Calculated properties

r²SCAN run on orthorhombic ZrTi₃N₄ (Cmmm) finished: volume per atom = 10.3 Å³ per atom
EAM (force field) run on monoclinic TiTa₇ (P2/m) (remark: without LO-TO splitting) finished: ω_max(Γ) = 235 cm⁻¹
GGA-PBEsol run on thortveitite-type In2Ge2O7 (C2/m), +1.2% uniaxial strain along [001] finished: unit cell dimension a = 6.634 angstrom, lattice parameter b = 8.825 angstrom, cell parameter along the c axis = 5.020 angstrom, crystallographic density D_x = 5.628 g/cm3, nearest-neighbor distance averaged over all atoms = 1.825 angstrom, shortest In–X distance (X in the first shell) = 2.122 angstrom; vs experiment: In2Ge2O7 (C2/m): a = 6.647, b = 8.773, c = 4.918 Å (300 K, X-ray diffraction, on the paper's own axes)
GGA-PBEsol run on O3-sodium cobalt oxide finished: calculated band gap E_g = 0.83 eV
SevenNet-0 (machine-learned potential) run on zinc blende SiGe, (001) plane strained biaxially by -0.75% finished: strain energy = 0.866 meV atom⁻¹, average in-plane stress (tensile positive) = -0.849 GPa
MACE-MPA-0 (machine-learned potential) run on orthorhombic Mn₂ZnS₃ (Immm), +1.5% strain applied along the [001] axis (remark: not the ground state) finished: strain energy = 1.015 meV atom⁻¹, stress along the uniaxial loading direction (positive for tension) = 1.231 GPa
HSE run on orthorhombic SiGe₇ (Pmm2) (remark: doubtful: the step to a band edge, which was taken from another method's bands, may not hold here) finished: calculated band gap E_g = 0.83 eV
GGA-PBEsol run on trigonal AlVC₂ (P3m1) finished: net spin moment = 0.02 μ_B/atom